| compound | space group | system | method | remark | result | lab value |
|---|---|---|---|---|---|---|
| tetragonal Ga₂Te₅ | I4/m | +2.25% uniaxial strain parallel to [100] | GLLB-SC | - | calculated direct gap Eg,dir 1.862 eV | Ga2Te5 (I4/m): smallest direct gap 1.36 eV (film, optical absorption corrected for scattering) |
| tetragonal AlLa₂ | P4/mmm | - | r²SCAN+D3(BJ) | - | V/N 30 Å³/atom | - |
| trigonal Cd₅HgTe₆ | P31m | - | r2SCAN meta-GGA | - | density 5.987 g/cm3; mean nearest-neighbour (NN) spacing 2.839 Å; cell length a 8.024 Å; unit cell dimension c 7.601 Å; mean distance d_avg of the 4 nearest atoms from the Te site 2.841 Å | - |
| trigonal Mg₂Y₂LuIn | P3̄m1 | (0001)-plane biaxial strain: +1.5%, cell clamped out of plane | r2SCAN meta-GGA | - | lowest zone-center optical phonon frequency (negative if imaginary) 73.78 cm⁻¹ | - |
| rhombohedral CsNbI₆ | R3̄m | - | r2SCAN meta-GGA | - | calculated band gap 0.7 eV | - |
| tetragonal Cs₃AuBr₂ | I4/mmm | keeping the Cs₃AuI₂ lattice | rev-vdW-DF2 | - | calculated band gap 2.9 eV | - |
| Rh4Ni | I4/m | - | HSE06 hybrid DFT | without LO-TO splitting | top zone-centre optical mode 222 cm⁻¹ | - |
| monoclinic K₃ScBr₆ | C2/m | - | r2SCAN meta-GGA | without LO-TO splitting | top zone-centre optical mode 241 cm⁻¹ | - |
| hexagonal BaAg₂Ge₃ | P6/mmm | - | r2SCAN meta-GGA | - | polarization-averaged intraband plasma energy 7.064 eV; intraband plasma frequency ωp (E ∥ ab) 7.278 eV; bare c-axis plasma frequency ωp,c 6.617 eV; direction-averaged ρλ 11.54 10⁻¹⁶ Ω m²; (ρλ)_ab 11.19 10⁻¹⁶ Ω m²; bulk resistivity × MFP, c direction 12.31 10⁻¹⁶ Ω m² | - |
| trigonal MgPb₃S₄ | P3m1 | - | DFT (PBEsol) | - | conduction-band effective mass 0.50 mₑ | - |
| scheelite-type ScVO₄ | I4₁/a | (001) in-plane biaxial strain of +0.75% | WC | - | energy relative to the unstrained structure 1.199 meV per atom; direction-averaged in-plane stress σip (positive for tension) 2.466 GPa | - |
| monoclinic Pb₂SnZnTe₄ | Pm | - | HSE06 hybrid DFT | - | calculated band gap 1.3 eV | - |
| tetragonal Zn₄SeSPo₂ | I4̄ | +1% uniaxial strain parallel to [110] | HSE06 hybrid DFT | - | unit cell dimension c 11.76 Å; density 6.223 g/cm3; mean nearest-neighbour (NN) spacing 2.484 Å; shortest Zn nearest-neighbour distance 2.384 Å; distance from Zn to its farthest first-shell neighbor 2.748 Å | - |
| tetragonal KMg₄PAs₂ | P4/mmm | - | PET-MAD-S 1.6+D3(BJ) (machine-learned potential) | - | E_form -0.8 eV per atom | - |
| cubic HfRuIrAl | F4̄3m | +2% uniaxial strain parallel to [111] | DFT (PBEsol) | without LO-TO splitting | top zone-centre optical mode 287 cm⁻¹ | - |
| VPt | Cmmm | - | r2SCAN meta-GGA | - | V/N 14 Å³/atom | VPt (P4/mmm): volume 14.08 Å³/atom (diffraction) |
| tetragonal Y₂NiGa | P4/mmm | - | HISS | - | density of states within about 0.2 eV of the Fermi energy 0.400 states/eV per atom | - |
| orthorhombic Pb₄O₂F₂IBr | Cmm2 | - | DFT-LDA | doubtful: it includes the strain energy of another functional's geometry | E_form -1.7 eV per atom | - |
| cubic ScNiCoIn | F4̄3m | keeping the ScIrCoIn lattice | GAM | - | density of states within about 0.2 eV of the Fermi energy 0.525 states/eV per atom; average band velocity magnitude at EF 3.911 10⁵ m/s; spin polarization around the Fermi energy 9.46 %; largest local magnetic moment (spin contribution) 1.205 μB | - |
| K3LuTa2O8 | P-3m1 | on the lattice of K3LuV2O8 | HSE06 hybrid DFT | - | calculated band gap 6.0 eV | - |
| tetragonal W₂Mo₂Si₇Ge | I4mm | pressure: 1.5 GPa | r2SCAN meta-GGA | - | density of states within about 0.4 eV of the Fermi energy 0.105 states/eV per atom | - |
| tetragonal MgAs₂ | I4₁22 | keeping the CdAs₂ lattice | r2SCAN meta-GGA | - | calculated band gap 1.1 eV | - |
| orthorhombic Bi₄O₄TeS | Cmmm | - | MACE-MPA-0 (machine-learned potential) | - | V/N 19 Å³/atom | - |
| cubic ZnO | F4̄3m | +2.4% strain along [001], no Poisson relaxation | DFT-LDA | - | energy relative to the unstrained structure 2.642 meV per atom; applied uniaxial stress (σ > 0 for tension) 4.458 GPa | - |